How well do first-principles methods describe EuYbSi4N7 (P63mc)?

### Volume
| source | value | notes |
|---|---|---|
| r2SCAN | 11.63 Å³/atom | calculated |
| expt. | 11.62 Å³/atom | 293 K, diffraction |